Calculated properties

When double perovskite cesium sodium indium chloride is calculated with r²SCAN+rVV10, the calculated bandgap is 3.8 eV. As measured, it has an optical gap of 4.9 eV (powder, UV-vis absorption).
When O5Sc2Sr3Te (P4/mmm) is calculated with r²SCAN+rVV10, the calculated bandgap is 2.8 eV.
When GeTe4Ti (Cmc21) is calculated with HSE06 hybrid DFT, the calculated bandgap is 0.8 eV.
We ran r2SCAN meta-GGA on Co3OsSb12 (R-3) and found that its calculated bandgap is 0.0 eV.